First-principles data

We ran DFT (PBE) on Ba2ZrPbO6 (P4/mmm) and found that its volume is 15.8 Å³/atom. When D022-TiGa3 is calculated with PET-OMat-S (machine-learned potential), the volume is 15.9 Å³/atom. In experiments on TiGa3 (I4/mmm), the volume is 15.67 Å³/atom (diffraction). We ran PET-MAD-S 1.6 (machine-learned potential) on gamma-CuBr (F-43m) and found that its volume is 22.5 Å³/atom. As measured, it has a volume of 23.03 Å³/atom (diffraction). We ran DFT (r2SCAN) on BaSr3Ca2Mo2O12 (P-4m2) and found that its volume is 14.3 Å³/atom. We ran MACE-MPA-0 (machine-learned potential) on ScB2 (Cmmm) and found that its volume is 10.0 Å³/atom. Experiment gives ScB2 (P6/mmm) a volume of 10.08 Å³/atom (diffraction). We ran PET-OMat-S (machine-learned potential) on Sc3InN4 (P21/m) and found that its volume is 11.9 Å³/atom. When AlGa3P2As2 (Cm) is calculated with DFT (PBEsol), the volume is 21.4 Å³/atom. We ran MEAM (force field) on FeCo2 (P-3m1) and found that its volume is 11.4 Å³/atom. When CdI2-type MgBr2 (P-3m1) is calculated with PBE+D3, the volume is 26.9 Å³/atom. We ran DFT (PBE) on Al3BP4 (P-43m) and found that its volume is 18.3 Å³/atom. We ran DFT (LDA) on ZnGeAsP (I212121) and found that its volume is 20.5 Å³/atom. We ran r2SCAN+D3(BJ) on Sb2OS2 (C2/m) and found that its volume is 21.8 Å³/atom. As measured, Sb2OS2 (P-1) has a volume of 21.36 Å³/atom (diffraction). We ran PET-OMat-S (machine-learned potential) on orthorhombic LiO2 and found that its volume is 9.1 Å³/atom. As measured, it has a volume of 9.61 Å³/atom (diffraction). We ran DFT (LDA) on NaAlSSe (R3m) and found that its volume is 18.6 Å³/atom. We ran MACE-MPA-0 (machine-learned potential) on MgBe5B4O12 (P2/m) and found that its volume is 7.6 Å³/atom. We ran DFT (PBEsol) on LaScTa2O8 (C222) and found that its volume is 14.8 Å³/atom.